Formula; Space group; Case; Method; Remark; Result; expt.
CaNb11Au4; No. 71; pair in the close arrangement; HSE06; doubtful: it includes the strain energy of another functional's geometry; pair interaction energy (negative = attractive) -0.400 eV; -
Ba4PdAu; C2/c; (001) surface, 12.7 Å film; r²SCAN; -; work function φ 2.36 eV; -
CuAsTe3; No. 36; (100)-oriented surface, slab thickness = 8.5 Å; LDA; -; EA 4.48 eV; -
Sn3S4Se2; -; v_Sn^{0} in a sheet, supercell of 36 atoms; HSE12; -; "calculated largest eigenvalue gap in the neighborhood of the Fermi level 1.855 eV; calculated energy of the lowest unoccupied state relative to the highest occupied state 1.855 eV"; -
Ta3ReSe8; No. 44; Re_Ta^{0} (site 2 of 2), supercell of 24 atoms; r2SCAN+rVV10; doubtful: the average over energy may be far from the value at the Fermi level itself, and can even change the other way; N(E) within ~0.4 eV of EF 0.146 states/eV per atom; -
AgAu3Sn; No. 8; -; r²SCAN; -; compression modulus 106 GPa; -
LaScGa6; P4/mmm; Hg substituting for Ga (next to 8 Ga and 4 La), 1 in 24; PBEsol; -; N(E) within ~0.4 eV of EF 0.448 states/eV per atom; -
SrAu2AgAl2; No. 164; -; PBEsol; -; lowest Γ-point phonon frequency excluding acoustic modes (imaginary reported as negative) 65.09 cm^-1; -
Ti2ZnAl3; Cmmm; (100) surface, 3.8 Å film; HSE06; -; N(E) within ~0.2 eV of EF 0.632 states/eV per atom; -
LaNiO6I; No. 149; -; LDA; -; total magnetic moment per atom 0.22 μB/atom; -
La4As2SbBi; No. 10; -; r²SCAN; doubtful: the average over energy may be far from the value at the Fermi level itself, and can even change the other way; N(E) within ~0.4 eV of EF 0.126 states/eV per atom; -
Mg2Sc3Ag; No. 123; Li_Ag, doped with 11.1% lithium; r²SCAN; -; N(E) within ~0.4 eV of EF 0.943 states/eV per atom; -
Ag2HgO4; I41/a; Cu substituting for Ag, 1 in 8; DSH; -; "calculated largest eigenvalue gap in the neighborhood of the Fermi level 2.189 eV; calculated energy of the lowest unoccupied state relative to the highest occupied state 2.189 eV"; -
Pb4SnS5; C2/m; (010) surface, 8.3 Å film; N12-SX; -; calculated Eg 1.82 eV; bulk Pb0.8Sn0.2S (alloy, Pnma): band gap = 1.22 eV (295 K, diffuse reflectance)
ordered Mg0.375Zn0.625Se0.5Te0.5; No. 6; Li_Zn (site 1 of 5), sublattice concentration 1/10; HSE06; -; "calculated largest eigenvalue gap in the neighborhood of the Fermi level 1.909 eV; calculated energy of the lowest unoccupied state relative to the highest occupied state 0.000 eV"; -
PbGeSi14C4; No. 1; -; r²SCAN; -; V/N 16.7 Å³ per atom; -
HfTiS2Se2; Pm; sheet, 1 layer; r2SCAN+rVV10; doubtful: it includes the strain energy of another functional's geometry; formation energy -1.49 eV per atom; -
Ni5Sn; No. 155; Co_Ni (next to 9 Ni and 3 Sn), sublattice concentration 1/20; PBEsol; doubtful: the average over energy may be far from the value at the Fermi level itself, and can even change the other way; N(E) within ~0.4 eV of EF 1.470 states/eV per atom; -
Au5Ag4; No. 139; -; r2SCAN+SOC; -; N(E) within ~0.4 eV of EF 0.271 states/eV per atom; -
trilayer nickelate La-438; -; Ge_Ni (site 1 of 2), sublattice concentration 1/6; r²SCAN; doubtful: the cells may be in different spin or electronic states, so their differences needn't come from the stated change; ΔE_sub -0.31 eV; -
Si7CGe6; No. 146; B_Si (site 2 of 3), sublattice concentration 1/14; r²SCAN; -; ΔE_sub 1.31 eV; -
LiNi2Si; Fm-3m; Ga substituting for Si, 1 in 8; PBEsol; -; N(E) within ~0.4 eV of EF 0.543 states/eV per atom; -
GaAl5N6; Amm2; neutral N vacancy (site 5 of 6), 48-atom cell; HSE06; -; "calculated largest eigenvalue gap in the neighborhood of the Fermi level 2.376 eV; calculated energy of the lowest unoccupied state relative to the highest occupied state 1.276 eV; total spin moment per cell 1 μB; largest local magnetic moment (spin contribution) 0.072 μB"; -
ordered ZnSn0.5Si0.5N2; No. 31; (010)-oriented surface, slab thickness = 11.2 Å; PBEsol; -; EA 4.18 eV; -
Pt2CuZn; No. 139; (100)-oriented surface, slab thickness = 9.9 Å; LDA; -; N(E) within ~0.2 eV of EF 0.355 states/eV per atom; -
ScOI; -; Br substituting for I (2-fold site) in a sheet, 25% Br; r2SCAN+SOC; doubtful; EA 3.83 eV; -
BaPt2Al2; No. 129; (100)-oriented surface, slab thickness = 8.9 Å; rev-vdW-DF2; doubtful; N(E) within ~0.2 eV of EF 0.453 states/eV per atom; -
Ba6PdAu2Ag; No. 146; -; PBEsol; -; N(E) within ~0.4 eV of EF 0.670 states/eV per atom; -
ordered Ga0.8Al0.2P0.6As0.4; No. 160; Cd_Ga (site 1 of 4), sublattice concentration 1/16; HSE06; doubtful: it includes the strain energy of another functional's geometry; ΔE_sub 1.72 eV; -
ordered GeSe0.5Te0.5; No. 8; (010)-oriented surface, slab thickness = 10.1 Å; vdW-DF3-opt2; -; EA 4.39 eV; -
ordered In0.4Ga0.6P0.6As0.4; No. 160; v_Ga^{0} (site 3 of 3), supercell of 40 atoms; LDA; -; "calculated energy of the lowest unoccupied state relative to the highest occupied state 0.000 eV; calculated largest eigenvalue gap in the neighborhood of the Fermi level 0.202 eV"; -
ordered MnCoSi0.5Ge0.5; No. 187; (11-20)-oriented surface, slab thickness = 4.0 Å; MACE-MPA-0 (machine-learned potential); -; surface energy per unit area 1.64 J/m2; -